Calculated properties

Formula & Symmetry & expt. & Theory & Remark & Result \\
\hline
Te2Se2O3 & P-1 & - & r2SCAN+rVV10 & - & ΔEf -0.67 eV per atom \\
GaCrVN (102) surface & Pnma & - & r²SCAN & - & E_surf 1.68 J/m2 \\
zinc telluride & - & volume 28.22 Å³/atom (diffraction) & r2SCAN+rVV10 & - & atomic volume 28.1 Å³/atom \\
K4InTi4SbTe8 & P3m1 & - & GGA-PBEsol & - & ΔEf -0.71 eV per atom \\
Co3AuO6 & P2/m & - & HSE & - & calculated energy gap 2.56 eV \\
Ca2CuFeO3S & P4/nmm & - & r²SCAN & - & ΔEf -2.11 eV per atom \\
Mn2La8Li3Sb3O24 & P-1 & - & r2SCAN+U & - & D_calc 6.52 g/cc; E_hull (compound itself excluded from the hull) 4 meV atom⁻¹ \\
PbPd9 & P4/mmm & - & r²SCAN & - & bulk modulus B0 166 GPa \\
ZnMg3Cu2O6 & C2/m & - & r²SCAN & - & ΔEf -1.96 eV per atom \\
ZnCO3·5H2O & P21/c & - & r2SCAN+rVV10 & - & atomic volume 8.2 Å³/atom \\
Sc2SiSe5 & P-1 & - & r2SCAN+rVV10 & - & D_calc 3.80 g/cc; E_hull (compound itself excluded from the hull) 111 meV atom⁻¹; cohesive energy per atom 4.66 eV per atom \\
Fe4WNb (11-20) surface & P63mc & - & GGA-PBEsol & - & E_surf 3.32 J/m2 \\
Ni2SiO5 & P-1 & - & r2SCAN+U & the magnetic order is undecided & total magnetic moment per atom 0.25 Bohr magnetons per atom \\
Ag2Mn3P4O14 & P-1 & - & r2SCAN+U & - & maximum atomic magnetic moment μ_max 4.28 μB; Js 0.00 T; E(lowest non-FM order) − E(FM) -3 meV per magnetic atom \\
Mo3BN5 & Pbam & - & r²SCAN & - & ΔEf -0.53 eV per atom \\
Hf2TeBr2 & P63/mmc & - & r²SCAN & - & bulk modulus B0 29 GPa \\